| compound | space group | case | theory | remark | mean atomic volume [Å³/atom] | measured |
|---|---|---|---|---|---|---|
| CoCu | Fd-3m | - | DFT (PBEsol) | - | 11.0 | - |
| cubic SiTi | Fm-3m, no. 225 | biaxially strained by -1.5% in the (001) plane | PET-MAD-S 1.6 (machine-learned potential) | - | 15.7 | - |
| tetragonal Al2LuO6Sc | I-42m, no. 121 | - | DFT (PBE) | - | 9.7 | - |
| gamma-CuTi-type AgTi | - | - | DFT (r2SCAN) | - | 17.1 | AgTi (P4/mmm): volume = 17.17 Å³/atom (diffraction) |
| InGa3Se2S2 | P3m1 | - | PBE+D3(BJ) | - | 24.2 | - |
| alpha-quartz silicon(IV) oxide | - | - | non-SCC DFTB (tight binding) | - | 12.3 | volume = 12.54 Å³/atom (diffraction) |
| trigonal BInPSb | P3m1, no. 156 | - | DFT (PBE) | - | 20.8 | - |
| rhombohedral lanthanum iron oxide | - | - | SevenNet-0 (machine-learned potential) | - | 12.5 | LaFeO3 (Pnma): volume = 12.11 Å³/atom (diffraction) |
| Mg2ZrSiO6 | R3 | - | r²SCAN+rVV10 | - | 9.8 | - |
| monoclinic CrReS4 | P2/m, no. 10 | - | PET-OMat-S (machine-learned potential) | - | 16.0 | - |
| WC-type tantalum(III) nitride | - | - | DFT (r2SCAN) | - | 10.8 | volume = 10.78 Å³/atom (diffraction) |
| Nb2AsP | Pc | - | CHGNet 0.3.0+D3(BJ) (machine-learned potential) | - | 16.4 | - |
| zinc-blende ZnS | - | - | r²SCAN+D3(BJ) | - | 19.1 | volume = 19.09 Å³/atom (diffraction) |
| monoclinic GeO6Si2 | C2, no. 5 | biaxially strained by -1.2% in the (001) plane | DFT (PBEsol) | - | 12.8 | - |
| BaFe2TiO6 | R3 | -1% uniaxial strain along [0001] | DFT (r2SCAN) | - | 11.7 | - |
| trigonal AsMnSbV | P3m1, no. 156 | - | PET-OMat-S (machine-learned potential) | - | 18.1 | - |
| monoclinic CHf6N3 | Pm, no. 6 | biaxially strained by +0.75% in the (100) plane | DFT (PBEsol) | - | 13.9 | - |
| tetragonal scandium orthotantalate | P-4m2, no. 115 | - | DFT (PBE) | - | 10.8 | - |
| Nb2S3Se | P3m1 | - | PBE+D3(BJ) | - | 19.3 | - |
| B2 ErZn | Pm-3m | - | PET-OMat-S (machine-learned potential) | - | 22.1 | - |
| hexagonal yttrium | P6_3/mmc, no. 194 | at 6 GPa | PET-MAD-S 1.6 (machine-learned potential) | - | 28.9 | - |
| tetragonal S3Sn5Te2 | I4/mmm, no. 139 | - | DFT (LDA) | - | 26.1 | - |
| orthorhombic AuPdSn8 | C222, no. 21 | - | DFT (r2SCAN) | - | 24.8 | - |
| tetragonal Au2In2PdSb | P-4m2, no. 115 | - | DFT (LDA) | - | 21.6 | - |
| cubic caesium cadmium triiodide | Pm-3m, no. 221 | - | SevenNet-0 (machine-learned potential) | - | 44.1 | - |
| rhombohedral In6O12W | R-3, no. 148 | - | PET-OMat-S+D3(BJ) (machine-learned potential) | - | 12.6 | volume = 12.19 Å³/atom (diffraction) |
| trigonal AlCuPt | P3m1, no. 156 | at 9 GPa | EAM (force field) | doubtful: it relaxed to a cell whose proportions differ from the given one's by over 8% | 13.2 | - |
| monoclinic Cu2Ir2MoW3 | Pm, no. 6 | biaxially strained by -3% in the (010) plane | SevenNet-l3i5 (machine-learned potential) | - | 14.2 | - |
| orthorhombic Ba4In2Ni2O9 | Fmmm, no. 69 | - | PBE+U | - | 17.1 | - |
| orthorhombic AuTh | Cmcm, no. 63 | - | DFT (PBEsol) | - | 25.1 | - |
| orthorhombic HfMo2P6Sr | Pma2, no. 28 | - | DFT (PBEsol) | - | 17.3 | - |
| HfGeTi2O8 | P422 | at 20 GPa | PET-OMat-S (machine-learned potential) | - | 9.3 | - |